According to DFT (r2SCAN), Al2Ca2O5 (space group #46) has a lattice parameter a of 14.37 Å, a b-axis lattice constant of 5.404 Å, a unit cell dimension c of 5.228 Å, a density of 3.502 g cm⁻³ and a mean nearest-neighbour distance of 1.922 Å. Measurements on Al2Ca2O5 (Ima2) find a = 14.469 Å (powder, Rietveld refinement, on the paper's own axes) and a density of 3.481 g/cm³ (X-ray density).
According to DFT-PBEsol, CCr (space group #225) (-0.8% (110) biaxial strain) has a D(E) averaged from about 0.2 eV below to about 0.2 eV above EF of 1.076 states/eV per atom, an average electron speed at the Fermi level of 2.807 10⁵ m/s, a degree of spin polarisation around EF of 36.63 %, a largest local spin magnetic moment μ_spin of 0.655 μ_B, an energy difference ΔE with respect to the unstrained lattice of 1.728 meV per atom and a mean in-plane stress (negative in compression) of -4.204 GPa.